We ran SG4 on Ca2CuAl7 (P4mm) and found that its volume is 19.5 Å3/atom. When W2NiCoSb4 (P-3m1, #164) is calculated with HSE06 hybrid DFT, the volume is 18.1 Å3/atom. We ran r²SCAN+rVV10 on Pb2Sn2S2TeSe (Pm, #6) (+1.2% uniaxial strain along [100]) and found that its volume is 28.7 Å3/atom. We ran r2SCAN meta-GGA on Hf2NbCN (R3m) and found that its ρph(300 K) in the ab plane is 46.12 μΩ-cm, its phonon contribution to the c-axis resistivity at 300 K is 29.52 μΩ-cm, its EPC constant λ is 0.298 and its electron mean free path (EMFP) at 300 K is 7.752 nm. We ran r2SCAN meta-GGA on Heusler Pd2MgSb and found that its cell length a is 6.489 Å, its density is 8.725 g/cm3 and its average nearest-neighbor distance is 2.810 Å. Experiment gives Pd2MgSb (Fm-3m) a = 6.452 Å (full Heusler (MnCu2Al type), 300 K, powder XRD). When PbBa4O5 (I4, #79) is calculated with HSE06 hybrid DFT, the theoretical band-gap energy is 3.33 eV. We ran DFT (PBEsol) on LiYSTe (R-3m, #166) and found that its average electron effective mass is 1.15 m_0. We ran MACE-MPA-0 (machine-learned potential) on Pd10ZnCd (C2/m) and found that its lowest ω_opt(Γ) (< 0 if imaginary) is 79.96 1/cm. We ran r2SCAN meta-GGA on BeBa3N2O (P4/mmm, #123) and found that its lowest ω_opt(Γ) (< 0 if imaginary) is 37.19 1/cm. When Zn3CaSe4 (Pm, #6) is calculated with vdW-DF2, the volume is 28.4 Å3/atom. When AlGaTeS (P3m1, #156) (-2.4% biaxial strain in the (0001) plane) is calculated with DD-r²SCANH, the theoretical band-gap energy is 1.34 eV. When Zr4CN2O (P2/m, #10) is calculated with DFT (PBEsol), the volume is 12.0 Å3/atom. We ran PET-OMat-S (machine-learned potential) on Cd5Ba (P6/mmm, #191) (remark: without LO-TO splitting) and found that its top zone-centre optical mode is 131 1/cm. We ran PET-OMat-S (machine-learned potential) on Al2Ga2Sb3As (Pmm2, #25) and found that its heat of formation is -0.19 eV atom⁻¹. We ran CHGNet 0.3.0 (machine-learned potential) on beta′-MoO3 (P21/c, #14) (-2% biaxial strain in the (001) plane) and found that its volume is 14.6 Å3/atom. In the lab, unstrained MoO3 (P21/c) shows a volume of 13.34 Å³/atom (diffraction). When Rb2CdO2 (I4/mmm) is calculated with HSE06 hybrid DFT, the cell length a is 4.160 Å, the c lattice constant is 14.52 Å, the density is 4.168 g/cm3 and the average nearest-neighbor distance is 2.306 Å.